First-principles data

According to PBE, B2 YZn (space group Pm-3m, cubic) has a DOS within ~0.2 eV of EF of 1.151 states/eV per atom, an avg. Fermi velocity vF of 2.995 10⁵ m/s, a VRH shear modulus G of 32.31 GPa, a Hill Young's modulus EH of 82.08 GPa, a c11 of 88.83 GPa and a c12 of 44.89 GPa. When it is measured, the C11 is 94 GPa and the C12 is 46.5 GPa (single crystal, single-crystal measurement).
At the rev-vdW-DF2 level, GeZn3O4 (space group P4/mmm) (on the lattice of CdZn3O4) shows a DOS within ~0.2 eV of EF of 0.064 states/eV per atom.
According to PBE+rVV10L, LaFeO3 (space group R-3c, rhombohedral) (R3c before relaxation) has a DOS within ~0.2 eV of EF of 0.537 states/eV per atom, a near-EF spin polarization of -63.34 % and a largest local magnetic moment (spin contribution) of 2.631 μ_B. When LaFeO3 (Pnma) is measured, the ordered moment is 4.6 μB (for Fe).
At the RPBE level, WOsP4 (space group Cm, monoclinic) shows a DOS within ~0.2 eV of EF of 0.163 states/eV per atom.